## RuCo2GeSi2 in Amm2
DFT (r2SCAN) results
E_f: -0.24 eV/atom

## Ti-Mo-Al compound TiMo2Al2 in P4/mbm
hybrid DFT (HSE06) results
E_f: -0.30 eV/atom

## calcium magnesium mercury antimonide (Ca2MgHgSb4) in I-4m2
DFT (PBEsol) results
E_f: -0.59 eV/atom

## Hf-Ta-Mn-Fe compound Hf4Ta4MnFe7 in P-43m
DFT (PBEsol) results
E_f: -0.26 eV/atom

## vanadium chloride (VCl3) in C2/m
PET-OMat-S (machine-learned potential) results
remark: doubtful: it includes the strain energy of another functional's geometry
E_f: -1.44 eV/atom
experiment: VCl3 (R-3): formation enthalpy = -580.8 kJ/mol (298 K, standard value quoted from the CRC Handbook)

## In8AlGaP6As4 in C2
DFT (PBEsol) results
E_f: -0.23 eV/atom

## Ti-Pt-Al compound Ti2PtAl3 in P6_3/mmc
hybrid DFT (HSE06) results
remark: doubtful: it includes the strain energy of another functional's geometry
E_f: -0.80 eV/atom

## Ir2Pt7 in P-31m
AM05 results
E_f: 0.05 eV/atom